Crystal  Space group  System  Method  Remark  Result  experiment
Mn2BaSb2  I4/mmm  -  GGA-PBEsol  not the ground state  near-Fermi-level density of states (DOS, window half-width ≈ 0.2 eV) 0.900 states/eV per atom; spin polarization P close to the Fermi level -35.82 %; highest spin moment of any atom 3.248 μB  ordered moment 3.83 μB (tetragonal ThCr2Si2-type, single crystal, for Mn, 6 K, single-crystal neutron diffraction)
AlBP2 (100) surface  C2/m  film thickness 5.9 Å  GGA-PBE  doubtful  electron work function 4.81 eV  -
Ta2AsP  Imm2  Se at the P position, 1 out of 9  GGA-PBE  -  unit-cell parameter a 3.385 Å; unit cell dimension b 3.426 Å; c-axis lattice parameter 11.60 Å; average bond length at the dopant site (6 nearest neighbors) 2.616 Å; relative change in mean atomic volume 0.573 %  -
Ge2SbAuTe5 (11-20) surface  P3m1  film thickness 4.2 Å  GGA-PBEsol  -  average nearest-neighbor distance 2.690 Å; slab thickness between the outermost nuclei 2.333 Å; min. internuclear distance 2.649 Å  -
Zn5HgTe6  Cm  -  GGA-PBEsol  -  S-wave velocity of the polycrystalline material 1.892 km/s; θD from elastic constants 205.5 K  -
PdNiGeSi  Pmn21  (100) surface, 7.0 Å film  PW91  doubtful: it includes the strain energy of another functional's geometry  E_surf 1.28 J/m2  -
HgCdSSe (11-20) surface  P3m1  film thickness 6.4 Å  r²SCAN  -  E_surf 0.27 J/m2  -
CrTaC2  P-6  -  GGA-PBE  -  average volume per atom 10.6 Å³ per atom  -
NbTaS2Te2  P-6m2  neutral Nb vacancy, cell size N_atoms = 24  GGA-PBE  doubtful  near-Fermi-level density of states (DOS, window half-width ≈ 0.4 eV) 0.575 states/eV per atom  -
CoSbS  P213  (001) surface, 8.8 Å film  LAK  -  valence band maximum below the vacuum level 4.93 eV  -
PtZrSi2  Pmc2_1  -  GGA-PBEsol  -  heat of formation -0.66 eV per atom  -
tetragonal HfO2 (100) surface  -  film thickness 5.4 Å  PW91  -  valence band maximum below the vacuum level 4.74 eV  -
Pd2AsP3  P1  -  DFT-LDA  -  bulk modulus K 121 GPa  -
TaSiAs  P4/nmm  (100) surface, 3.5 Å film  GGA-PBEsol  -  E_surf 1.77 J/m2  -
Sn2AuPd (11-20) surface  P-3m1  film thickness 4.2 Å  GGA-PBEsol  -  electron work function 4.42 eV  -
InSbTe3 (010) surface  Cc  film thickness 16.3 Å  PET-OMat-S (machine-learned potential)  -  E_surf 0.10 J/m2  -
CdHgZn3S5  R3m  -  GGA-PBEsol  -  bulk modulus K 69 GPa  -
AlScGa4In2O12  P1  -  MACE-MPA-0 (machine-learned potential)  -  average volume per atom 11.9 Å³ per atom  -
ZnMgO2  Cmmm  -  GGA-PBE  -  unit-cell parameter a 7.881 Å; unit cell dimension b 7.887 Å; c-axis lattice parameter 3.302 Å; volumetric mass density 3.937 g/cm³; average nearest-neighbor distance 1.971 Å; mean interatomic distance between magnesium and its 4 nearest neighbouring atoms 1.987 Å  -
CaF2-type Al2Pt  -  Sn at the Al position, 1 out of 16  DFT-LDA  -  near-Fermi-level density of states (DOS, window half-width ≈ 0.4 eV) 0.382 states/eV per atom  -
Ga2AsSb  -  (11-20) slab, ~8 Å thick ({110} of the parent cubic lattice)  GGA-PBEsol  -  valence band maximum below the vacuum level 4.73 eV  -
δ-GaSe  -  2D sheet, layer count 2  PBEsol+D3(BJ)  -  valence band maximum below the vacuum level 5.43 eV  GaSe (phase not stated): ionisation energy 5.4 eV
Cd2VAsO7  Cm  neutral O vacancy (site 3 of 5), 33-atom cell  DFT-LDA  -  calculated largest energy gap near the Fermi level 1.582 eV; calculated energy of the lowest unoccupied state relative to the highest occupied state 0.828 eV  -
CSi3  R3m  (11-20) surface, 6.7 Å film  WC  -  near-Fermi-level density of states (DOS, window half-width ≈ 0.2 eV) 0.334 states/eV per atom  -